DFT results

Ba2TiSiO6 (space group Fm-3m) was studied in HSE, where its calculated smallest direct gap equals 3.750 eV. Experimentally, CuGaO2 (Pna21) has a band gap of 1.47 eV (powder, diffuse reflectance absorption edge). 2H-copper gallium oxide was studied in PBE+D3, where its calculated smallest direct gap equals 1.498 eV. As measured, unstrained Si3N4 (P31c) has an optical gap of 5.6 eV (powder, diffuse reflectance edge). α-silicon nitride (space group P31c) (under biaxial strain of -0.5% in the (10-10) plane) was studied in HSE06@PBE, where its calculated smallest direct gap equals 6.142 eV. SnGeSi4O12 (space group C2) (+2% biaxial strain in the (001) plane, other dimensions held) was studied in revPBE+D3, where its calculated smallest direct gap equals 3.742 eV. Within GW (G0W0@PBE), GeSi3 (space group R3m) (under biaxial strain of +1.5% in the (0001) plane) is found to have a calculated smallest direct gap of 1.366 eV. Within optB88-vdW, SrH4O3 (space group Pmc21) is found to have a calculated smallest direct gap of 4.442 eV. Within PBE0@PBE, LuAlS3 (space group C2/m) is found to have a calculated smallest direct gap of 3.616 eV. Within r²SCAN, GeSi5N8 (space group Pm) (-1.5% biaxial strain in the (001) plane) is found to have a calculated smallest direct gap of 4.654 eV. AlBP2 (space group P3m1) was studied in HSE, where its calculated smallest direct gap equals 2.109 eV. Mo4S3Se3Te2 (space group P3m1) (+0.8% biaxial strain in the (0001) plane) was studied in PBE+D3(BJ), where its calculated smallest direct gap equals 0.519 eV. Within HSE, alpha-cesium tin bromide ((111)-plane biaxial strain: +2.4%, cell clamped out of plane) is found to have a calculated smallest direct gap of 0.856 eV. GeSi3O8 (space group C2) (keeping the SnSi3O8 lattice) was studied in rSCAN, where its calculated smallest direct gap equals 5.612 eV. Experiment gives unstrained SiO2 (P42/mnm) an optical gap of 8.75 eV (single crystal, 290 K, optical absorption threshold). SiO2 (space group P6222) (+2% biaxial strain in the (10-10) plane, other dimensions held) was studied in HSE06@PBE, where its calculated smallest direct gap equals 7.521 eV. When unstrained Ta2O5 (Amm2) is measured, the band gap is 4.0 eV (powder, diffuse reflectance). Within HSE06@PBE, Ta2O5 (space group Cmmm) (+2% biaxial strain in the (100) plane) is found to have a calculated smallest direct gap of 4.447 eV. In the lab, unstrained BaTiO3 (tetragonal, P4mm) shows a smallest direct gap of 3.13 eV (single crystal, 298 K, from k^2 extrapolation, optical absorption edge). orthorhombic barium titanate (under biaxial strain of +1.5% in the (001) plane) was studied in GGA-PBEsol, where its calculated smallest direct gap equals 2.853 eV. Measurements on unstrained PbSe (rocksalt, Fm-3m) find a smallest direct gap of 0.29 eV (300 K). Within PW91, rock-salt PbSe (space group Fm-3m) (+0.5% biaxial strain in the (111) plane) is found to have a calculated smallest direct gap of 0.274 eV. Within GGA-PBEsol, GeSiO4 (space group I-4) (+2% uniaxial strain along [001]) is found to have a calculated smallest direct gap of 4.759 eV. TiWO5 (space group Pmm2) (under uniaxial strain of +1.6% in the [010] direction, other dimensions fixed) was studied in GGA-PBE, where its calculated smallest direct gap equals 0.571 eV. Within HSE06@PBE, La3YAl4O12 (space group Im-3m) (at a pressure of 12 GPa) is found to have a calculated smallest direct gap of 5.263 eV. Within HSE, orthorhombic iron disulfide (under biaxial strain of +3% in the (001) plane) is found to have a calculated smallest direct gap of 2.596 eV. Within GGA-PBEsol, SrCd2As2 (space group P-3m1) is found to have a calculated smallest direct gap of 0.193 eV. Measurements on unstrained WO3 (P21/c) find a smallest direct gap of 3.5 eV (direct optical gap, photoelectrochemical). tungsten trioxide (space group P1) ((001)-plane biaxial strain: -2.25%, cell clamped out of plane) was studied in BLYP, where its calculated smallest direct gap equals 2.609 eV. Within PBE+D3(BJ), SiSe2 (space group C2) (+2% biaxial strain in the (001) plane) is found to have a calculated smallest direct gap of 1.490 eV. Within HSE06@PBE, Ca3CdO4 (space group Cmmm) (-1.5% uniaxial strain along [100]) is found to have a calculated smallest direct gap of 4.545 eV.